SnZrS2Se2 (space group P3m1, no. 156) / r²SCAN+D3(BJ) / length of lattice vector a: 3.736 Å / c-axis length: 12.08 Å
indium aluminum arsenide (In2AlAs3) (space group I-4m2, no. 119), point defect Si_Al, 1 out of 5 / PBE / length of lattice vector a: 4.256 Å / c-axis length: 18.17 Å / mean dopant-site bond length (CN = 4): 2.466 Å / relative variation of the volume per atom: 0.563 %
Hf2S3Se (space group P3m1, no. 156), point defect P_S (site 3 of 3), 1 out of 12 / r²SCAN+D3(BJ) / length of lattice vector a: 3.660 Å / c-axis length: 11.81 Å / mean dopant-site bond length (CN = 3): 2.534 Å / relative variation of the volume per atom: -1.050 %
gallium aluminum oxide (Ga3AlO6) (space group R3, no. 146), point defect Hg_Al, 1 out of 4 / PBEsol / length of lattice vector a: 5.013 Å / c-axis length: 13.49 Å / mean dopant-site bond length (CN = 6): 2.225 Å / relative variation of the volume per atom: 3.835 %
intermetallic TiWCo4 (space group P-6m2, no. 187) / PBE / length of lattice vector a: 4.711 Å / c-axis length: 7.614 Å / crystallographic density Dx: 10.61 g/cc / mean nearest-neighbour distance: 2.451 Å / average distance d_avg from W to the 16 nearest atoms: 2.776 Å
gallium aluminum oxide (GaAlO3) (space group R32, no. 155) / r2SCAN / length of lattice vector a: 4.882 Å / c-axis length: 13.22 Å
orthorhombic MgSiN2 (space group Pna21) / PBEsol / length of lattice vector a: 5.276 Å / b: 6.470 Å / c-axis length: 4.994 Å; vs lab value: a = 5.271, b = 6.469, c = 4.984 Å (10 K, time-of-flight neutron powder diffraction, on the paper's own axes)
GeSi2N4 (space group Pm, no. 6) / PBE / length of lattice vector a: 7.790 Å / b: 2.987 Å / c-axis length: 7.819 Å
Ga4N3P (space group P3m1, no. 156) / r2SCAN / length of lattice vector a: 3.341 Å / c-axis length: 11.06 Å
GaAlNAs (space group P3m1, no. 156), at a (0001) biaxial strain of -1%, indices referred to the ordered structure's axes / PBEsol / length of lattice vector a: 3.525 Å / c-axis length: 6.010 Å
Ga2TeSe (space group Cm), Sb substituting for Te (site 2 of 3), 1 in 9 / PBE+D3(BJ) / length of lattice vector a: 16.44 Å / b: 3.977 Å / c-axis length: 10.16 Å / mean dopant-site bond length (CN = 3): 2.630 Å / relative variation of the volume per atom: -1.153 %
magnesium tin oxide (MgSnO2) (space group P21/m, no. 11) / PBE / length of lattice vector a: 5.107 Å / b: 3.616 Å / c-axis length: 7.608 Å / crystallographic density Dx: 4.276 g/cc / mean nearest-neighbour distance: 2.054 Å / β (conventional cell): 104.6 °
BiSbSeTe2 (space group Cm, no. 8) / PBEsol / length of lattice vector a: 19.85 Å / b: 4.244 Å / c-axis length: 7.348 Å / crystallographic density Dx: 7.194 g/cc / mean nearest-neighbour distance: 2.974 Å / β (conventional cell): 97.34 °
molybdenum chromium nitride (Mo7CrN8) (space group Cm, no. 8) / PBE / length of lattice vector a: 9.917 Å / b: 5.716 Å / c-axis length: 5.598 Å
intermetallic RuIr (space group R-3m, no. 166), point defect Ag_Ir, 1 out of 16 / PBE / length of lattice vector a: 2.715 Å / c-axis length: 13.37 Å / mean dopant-site bond length (CN = 12): 2.763 Å / relative variation of the volume per atom: 0.575 %
γ-tin(II) fluoride (space group P41212, no. 92) / PBEsol / length of lattice vector a: 5.049 Å / c-axis length: 8.182 Å / crystallographic density Dx: 4.990 g/cc / mean nearest-neighbour distance: 2.127 Å / minimum interatomic distance: 2.127 Å; vs lab value: SnF2 (C2/c): density 4.85 g/cm³ (293 K)
CdZnSSe (space group P3m1), In substituting for Zn (next to 4 S), 12.5% In / PBE / length of lattice vector a: 4.159 Å / c-axis length: 13.60 Å / mean dopant-site bond length (CN = 4): 2.657 Å / relative variation of the volume per atom: 2.642 %
intermetallic RuPt4 (space group I4/mmm, no. 139) / PBE / length of lattice vector a: 2.765 Å / c-axis length: 19.86 Å / crystallographic density Dx: 19.27 g/cc / mean nearest-neighbour distance: 2.732 Å / minimum interatomic distance: 2.710 Å
barium iron cobalt arsenide (BaFeCoAs2) (space group I-4m2, no. 119), point defect Ni_Fe, 1 out of 5 / PBE / length of lattice vector a: 3.924 Å / c-axis length: 12.93 Å / mean dopant-site bond length (CN = 4): 2.375 Å / relative variation of the volume per atom: 0.288 %
yttrium tantalum niobium oxide (Y2TaNbO8) (space group P2, no. 3), point defect N_O (site 3 of 4), 6.25% N-doped / r2SCAN / length of lattice vector a: 5.124 Å / b: 5.465 Å / c-axis length: 5.322 Å / mean dopant–nearest-neighbour distance: 1.923 Å / relative variation of the volume per atom: 0.787 %
gallium(II) selenide, isolated sheet / PBEsol / length of lattice vector a: 3.760 Å / b: 22.16 Å / mean nearest-neighbour distance: 2.449 Å / thickness d from the bottommost to the topmost atom: 5.300 Å / average distance d_avg from Ga to the 4 nearest atoms: 2.465 Å
Nb3AsP2 (space group Cm, no. 8), point defect C_As (site 1 of 2), 25% C-doped / PBEsol / length of lattice vector a: 15.08 Å / b: 3.318 Å / c-axis length: 9.984 Å / mean dopant-site bond length (CN = 6): 2.385 Å / relative variation of the volume per atom: -2.962 %
tungsten disulphide, isolated sheet / PBEsol / length of lattice vector a: 3.150 Å / b: 5.663 Å / mean nearest-neighbour distance: 2.408 Å / thickness d from the bottommost to the topmost atom: 3.479 Å / average distance d_avg from S to the 3 nearest atoms: 2.432 Å
intermetallic Ni4Mn3Al (space group Im-3m, no. 229) / PBEsol / length of lattice vector a: 5.732 Å
calcium manganese iron silicide (Ca2MnFeSi2) (space group P-4m2, no. 115), point defect Co_Fe, 1 out of 4 / PBEsol / length of lattice vector a: 3.901 Å / c-axis length: 7.369 Å / mean dopant-site bond length (CN = 4): 2.302 Å / relative variation of the volume per atom: -0.242 %
W2SSeTe2 (space group P3m1, no. 156), point defect Br_S, 1 out of 4 / r²SCAN+rVV10 / length of lattice vector a: 3.397 Å / c-axis length: 13.63 Å / mean dopant-site bond length (CN = 3): 2.657 Å / relative variation of the volume per atom: 1.204 %
ZrCd2 (space group Fd-3m), Au substituting for Cd, 1 in 16 / PBE / length of lattice vector a: 7.986 Å / mean dopant-site bond length (CN = 6): 2.813 Å / relative variation of the volume per atom: -0.605 %
Al4B4N7As (space group Pm, no. 6), point defect C_N (site 2 of 7), 3.57% C-doped / r²SCAN+rVV10 / length of lattice vector a: 7.010 Å / b: 2.857 Å / c-axis length: 9.902 Å / mean dopant–nearest-neighbour distance: 1.466 Å / relative variation of the volume per atom: 0.987 %
indium aluminum oxide (InAlO3) (space group R3c, no. 161), point defect Ga_Al, 1 out of 8 / LDA / length of lattice vector a: 5.125 Å / c-axis length: 13.27 Å / mean dopant-site bond length (CN = 6): 1.980 Å / relative variation of the volume per atom: 1.078 %
yttrium scandium aluminum nitride (YScAl4N6) (space group Cm, no. 8), point defect C_N (next to 3 Al and 1 Sc), 1 out of 18 / r2SCAN / length of lattice vector a: 5.716 Å / b: 9.968 Å / c-axis length: 5.092 Å / mean dopant-site bond length (CN = 4): 2.030 Å / relative variation of the volume per atom: 0.919 %
Si5C2Ge3 (space group Imm2) / PBEsol / length of lattice vector a: 3.495 Å / b: 18.55 Å / c-axis length: 4.943 Å / crystallographic density Dx: 3.962 g/cc / mean nearest-neighbour distance: 2.093 Å / minimum interatomic distance: 1.933 Å
yttrium magnesium zinc selenide (Y4MgZnSe8) (space group I-4m2, no. 119), point defect As_Se (next to 1 Mg and 3 Y), 1 out of 16 / PBE / length of lattice vector a: 8.186 Å / c-axis length: 11.67 Å / mean dopant-site bond length (CN = 4): 2.801 Å / relative variation of the volume per atom: 0.056 %